We ran r2SCAN+D4 on AlPBr4Cl4 (P-4m2) and found that its average volume per atom is 30.0 Å3/atom.
We ran r²SCAN on NaLiS (P6₃/mmc) and found that its average volume per atom is 17.6 Å3/atom.
We ran HSE06 on delafossite LaCuO₂ (R3̄m) and found that its average volume per atom is 18.1 Å3/atom. Experimentally, it has a volume of 18.10 Å³/atom (diffraction).
When KSb (P2₁2₁2₁) is calculated with r2SCAN+rVV10, the average volume per atom is 38.0 Å3/atom. Experiment gives KSb (P21/c) a volume of 37.39 Å³/atom (diffraction).
When Th₂O₂Te₃ (P4mm) is calculated with r2SCAN+rVV10, the average volume per atom is 25.7 Å3/atom.
We ran HSE06+D3 on Ca₂AsI (R3̄m) and found that its average volume per atom is 29.1 Å3/atom. Measurements on it find a volume of 31.10 Å³/atom (diffraction).
When Th₃RuAl₅ (P6̄2m) is calculated with PBEsol, the average volume per atom is 21.5 Å3/atom.
When Li2SrSiO4 (P3121) is calculated with BEEF-vdW, the average volume per atom is 11.7 Å3/atom.
When KLiCdTe₂ (P3m1) is calculated with r2SCAN+rVV10, the average volume per atom is 31.4 Å3/atom.
When HfP₂ (P4/nmm) is calculated with PBEsol, the average volume per atom is 15.9 Å3/atom.
We ran r2SCAN+rVV10 on CuCl₃ (P1̄) and found that its average volume per atom is 23.1 Å3/atom.
We ran r2SCAN+rVV10 on InCl (P4/nmm) and found that its average volume per atom is 29.2 Å3/atom. Experimentally, InCl (P213) has a volume of 29.56 Å³/atom (diffraction).
When Tc₂Al₃ (P3̄m1) is calculated with r²SCAN, the average volume per atom is 16.4 Å3/atom.
When Ca₂ScAsO₆ (P2₁/c) is calculated with r²SCAN, the average volume per atom is 11.2 Å3/atom.
When Mg₂InN (P6₃/mmc) is calculated with r²SCAN, the average volume per atom is 17.0 Å3/atom.
When KSr₂NF₂ (P3̄m1) is calculated with r2SCAN+rVV10, the average volume per atom is 18.5 Å3/atom.
We ran r2SCAN+rVV10 on D019 YAl₃ and found that its average volume per atom is 19.5 Å3/atom.
When Sr₂GaNbO₆ (C2/m) is calculated with r2SCAN+rVV10, the average volume per atom is 12.2 Å3/atom.
When Be7SiN6 (Cm) is calculated with r²SCAN, the average volume per atom is 7.2 Å3/atom.
We ran r²SCAN on ZnNbN₂ (R3m) and found that its average volume per atom is 11.2 Å3/atom.
When Pt₂Zn₂SnSb (P4̄m2) is calculated with r2SCAN+rVV10, the average volume per atom is 19.4 Å3/atom.
We ran r2SCAN+rVV10 on HfS₃ (P2₁/m) and found that its average volume per atom is 20.4 Å3/atom.
When Li₃VO₃ (R3m) is calculated with r²SCAN, the average volume per atom is 8.8 Å3/atom.
We ran r2SCAN+rVV10 on PtBr₂ (Pnnm) and found that its average volume per atom is 26.3 Å3/atom.